DFT results

Within DFT-LDA, 1T-SnSe2 in P-3m1 is found to have a lattice parameter along the a axis of 3.801 Å and a unit cell dimension c of 5.889 Å. In experiments on it, a = 3.811, c = 6.137 Å (powder X-ray diffraction).

Within GGA-PBEsol, CoFe2O4 in Imma is found to have a lattice parameter along the a axis of 5.847 Å, a cell length b of 5.755 Å and a unit cell dimension c of 8.224 Å.

B2 LaMg was studied in rVV10, where its lattice parameter along the a axis equals 3.963 Å. Experimentally, it has a = 3.965 Å (CsCl type, 298 K).

Pd(IO<sub>3</sub>)<sub>2</sub> (palladium(II) iodate) in Pbca, orthorhombic was studied in r2SCAN+D4, where its lattice parameter along the a axis equals 5.886 Å, its cell length b equals 6.007 Å and its unit cell dimension c equals 14.921 Å. Measurements on it find a = 5.839, b = 6.037, c = 15.071 Å (293 K, diffraction, on the paper's own axes).

Within revTPSS, tetragonal pentatantalum trisilicide is found to have a lattice parameter along the a axis of 6.497 Å and a unit cell dimension c of 11.815 Å. As measured, it has a = 9.88 Å (T1, tetragonal).

hexagonal chromium disilicide was studied in r2SCAN0, where its lattice parameter along the a axis equals 4.324 Å and its unit cell dimension c equals 6.251 Å. Experimentally, it has a = 4.431 Å (C40 type, 298 K).

Within vdW-DF2, VCl<sub>3</sub> (vanadium trichloride) in R-3, rhombohedral is found to have a lattice parameter along the a axis of 6.174 Å and a unit cell dimension c of 17.646 Å. When it is measured, a = 6.01 Å (FeCl3 type, X-ray powder diffraction).

Within r2SCAN+D4, Cu<sub>6</sub>La<sub>4</sub>MnS<sub>10</sub> in P-1, triclinic is found to have a lattice parameter along the a axis of 6.561 Å, a cell length b of 7.280 Å, a unit cell dimension c of 8.786 Å, an angle between the b and c axes of 83.54 deg, a unit cell parameter beta of 74.31 deg and an interaxial angle gamma of 89.90 deg.

Nb2AlC MAX phase in P63/mmc was studied in HSEsol, where its lattice parameter along the a axis equals 3.091 Å and its unit cell dimension c equals 13.755 Å. Experimentally, it has a = 3.106 Å (powder, X-ray diffraction).

Within RPBE, Br<sub>2</sub>LaS<sub>2</sub>Sb in P2<sub>1</sub>/c, monoclinic (remark: it relaxed far from the starting structure) is found to have a lattice parameter along the a axis of 8.815 Å, a cell length b of 9.543 Å, a unit cell dimension c of 21.925 Å and a unit cell parameter beta of 102.58 deg.

Within RPBE, RhGe (rhodium monogermanide) in Pnma, orthorhombic is found to have a lattice parameter along the a axis of 5.746 Å, a cell length b of 3.363 Å and a unit cell dimension c of 6.531 Å. When RhGe (Pnma) is measured, a = 5.704, b = 3.215, c = 6.504 Å (orthorhombic MnP-type, Pnma setting, single crystal X-ray diffraction, on the paper's own axes).

euclase (AlBeHO<sub>5</sub>Si) was studied in r2SCANh, where its lattice parameter along the a axis equals 4.621 Å, its cell length b equals 14.297 Å, its unit cell dimension c equals 4.767 Å and its unit cell parameter beta equals 100.26 deg. In experiments on it, c = 4.633 Å (euclase, monoclinic, single crystal, 300 K, P21/a setting, single-crystal XRD, on the paper's own axes).